Computed values

| Crystal | Symmetry | System | observed | Theory | Remark | Result |
|---|---|---|---|---|---|---|
| tungstenite (WS₂) | P6₃/mmc, no. 194 | - | volume = 17.68 Å³/atom (diffraction) | LDA | - | volume 17.1 Å³/atom |
| HfSn₂SSe₅ | - | 2D slab | - | HSE06@PBE | - | calculated smallest direct gap 1.498 eV |
| Mg₂Mn₂N | P4/mmm, no. 123 | +0.5% strain applied along the [100] axis | - | PBE | not the ground state | density of states within about 0.2 eV of the Fermi level 0.607 states/eV per atom; spin polarisation near the Fermi level -20.33 %; largest spin moment on one atom 3.607 μB |
| ZrSnS₄ | - | 2D slab | - | HSE06@PBE | - | calculated band gap 1.22 eV |